Simulation summary

AlBP2, Si_Al in a sheet, substituted fraction x = 1/8 | GGA-PBEsol | unit-cell parameter a 3.473 Å | cell parameter along the b axis 6.295 Å | vertical distance between the top and bottom atoms 0.000 Å | mean dopant–neighbour distance over the 3 closest atoms 2.156 Å | per-atom area change ΔA/A0 -0.767 %
HfTaSi (Amm2) | GGA-PBE | unit-cell parameter a 4.470 Å | cell parameter along the b axis 3.525 Å | c-axis length 13.38 Å
ZrTiN2 (Pm), Mo substituting for Ti (site 1 of 3), 1 in 6 | GGA-PBE | unit-cell parameter a 4.457 Å | cell parameter along the b axis 4.455 Å | c-axis length 7.046 Å | mean dopant–neighbour distance over the 6 closest atoms 2.268 Å | volumetric strain based on volume per atom 0.267 %
V3Cr (Fm-3m), Zr_V (next to 4 Cr and 4 V), substituted fraction x = 1/24 | r²SCAN | unit-cell parameter a 5.916 Å | mean dopant–neighbour distance over the 8 closest atoms 2.655 Å | volumetric strain based on volume per atom 2.031 %
Nb2CS2, In_Nb in a sheet, substituted fraction x = 1/14 | DFT-LDA | unit-cell parameter a 3.243 Å | vertical distance between the top and bottom atoms 5.688 Å | mean dopant–neighbour distance over the 6 closest atoms 2.470 Å | per-atom area change ΔA/A0 1.348 %
epsilon-TaN (P-62m) | GGA-PBEsol | unit-cell parameter a 5.186 Å | c-axis length 2.896 Å | mass per unit volume 14.40 g/cm³ | average nearest-neighbor distance 2.078 Å | smallest interatomic separation 2.039 Å; vs lab value: a = 5.185, c = 2.908 Å (ε, hexagonal, powder, Debye-Scherrer X-ray diffraction), density 13800 kg/m³ (ε, hexagonal)
SnSSe (P-3m1), Ta substituting for Sn, under -0.8% of biaxial strain in the (0001) plane (on the ordered crystal's own axes), 12.5% Ta | PBE+D3(BJ) | unit-cell parameter a 3.725 Å | c-axis length 11.83 Å | mean dopant–neighbour distance over the 6 closest atoms 2.547 Å | volumetric strain based on volume per atom -0.222 %
Hf2Ti3N5 (R-3m), C_N (next to 3 Hf and 3 Ti), dopant: C, 6.67% | GGA-PBE | unit-cell parameter a 3.104 Å | c-axis length 37.81 Å | mean dopant–neighbour distance over the 6 closest atoms 2.170 Å | volumetric strain based on volume per atom 0.539 %
HfZr2GeO8 (Pm) | GGA-PBEsol | unit-cell parameter a 6.319 Å | cell parameter along the b axis 3.925 Å | c-axis length 9.367 Å
CdZnSe2 (R3m), Ga_Cd, substituted fraction x = 1/7 | GGA-PBE | unit-cell parameter a 4.214 Å | c-axis length 20.76 Å | mean dopant–neighbour distance over the 4 closest atoms 2.501 Å | volumetric strain based on volume per atom -0.064 %
Se5S (C2), Br_Se (site 1 of 3), substituted fraction x = 1/30 | PBE+D3(BJ) | unit-cell parameter a 12.27 Å | cell parameter along the b axis 4.168 Å | c-axis length 7.010 Å | mean dopant–neighbour distance over the 2 closest atoms 2.737 Å | volumetric strain based on volume per atom 1.241 %
Sr2Pt5Cd5 (Amm2) | GGA-PBEsol | unit-cell parameter a 9.176 Å | cell parameter along the b axis 5.682 Å | c-axis length 9.446 Å
Pb2TeS (R-3m), O_S, substituted fraction x = 1/7 | GGA-PBEsol | unit-cell parameter a 4.370 Å | c-axis length 21.20 Å | mean dopant–neighbour distance over the 6 closest atoms 2.930 Å | volumetric strain based on volume per atom -0.876 %
MgCdHgTe3 (P3m1) | r²SCAN | unit-cell parameter a 4.628 Å | c-axis length 11.27 Å
ferroelectric orthorhombic ZrO2 | GGA-PBEsol | unit-cell parameter a 5.252 Å | cell parameter along the b axis 5.048 Å | c-axis length 5.067 Å | mass per unit volume 6.093 g/cm³ | average nearest-neighbor distance 2.064 Å | smallest interatomic separation 2.033 Å; vs lab value: a = 5.26, b = 5.068, c = 5.077 Å (diffraction, on the paper's own axes); ZrO2 (phase not stated): density 6.1 g/cm³ (structural zirconia ceramic)
Ga4PAs3 (P3m1), Sn substituting for Ga (site 3 of 4), 1 in 16 | GGA-PBE | unit-cell parameter a 4.053 Å | c-axis length 13.23 Å | mean dopant–neighbour distance over the 4 closest atoms 2.623 Å | volumetric strain based on volume per atom 2.341 %
AlTaO4 (Cmmm), Si_Al, substituted fraction x = 1/4 | r²SCAN | unit-cell parameter a 6.377 Å | cell parameter along the b axis 6.495 Å | c-axis length 2.942 Å | mean dopant–neighbour distance over the 6 closest atoms 1.809 Å | volumetric strain based on volume per atom -1.716 %
A15 Nb3In | GGA-PBEsol | unit-cell parameter a 5.259 Å | mass per unit volume 8.986 g/cm³ | average nearest-neighbor distance 2.707 Å | average distance from In to its 12 nearest neighbors 2.940 Å; vs lab value: a = 5.304 Å (annealed)
Ta (Im-3m) | GGA-PBEsol | unit-cell parameter a 3.283 Å | mass per unit volume 16.98 g/cm³ | average nearest-neighbor distance 2.843 Å | smallest interatomic separation 2.843 Å; vs lab value: a = 3.3 Å (bcc, 298 K), density 16600 kg/m³ (at STP)
vacancy-ordered double perovskite Cs2WCl6 (Fm-3m), Sc substituting for W, 1 in 4 | GGA-PBEsol | unit-cell parameter a 10.21 Å | mean dopant–neighbour distance over the 6 closest atoms 2.482 Å | volumetric strain based on volume per atom 2.321 %
Au (Im-3m) | GGA-PBEsol | unit-cell parameter a 3.241 Å
RuAl2 (I4/mmm) | GGA-PBE | unit-cell parameter a 3.154 Å | c-axis length 8.475 Å | mass per unit volume 6.106 g/cm³ | average nearest-neighbor distance 2.609 Å | smallest interatomic separation 2.609 Å; vs lab value: RuAl2 (Fddd): density 6.206 g/cm³ (X-ray)
Sc2Ge2S5 (P-3m1), Ti substituting for Sc, 1 in 8 | rev-vdW-DF2 | unit-cell parameter a 3.744 Å | c-axis length 15.15 Å | mean dopant–neighbour distance over the 6 closest atoms 2.537 Å | volumetric strain based on volume per atom -1.130 %
Co3Pd (Pmm2), Ni_Pd, substituted fraction x = 1/8 | DFT-LDA | unit-cell parameter a 2.524 Å | cell parameter along the b axis 4.023 Å | c-axis length 4.363 Å | mean dopant–neighbour distance over the 12 closest atoms 2.468 Å | volumetric strain based on volume per atom -1.315 %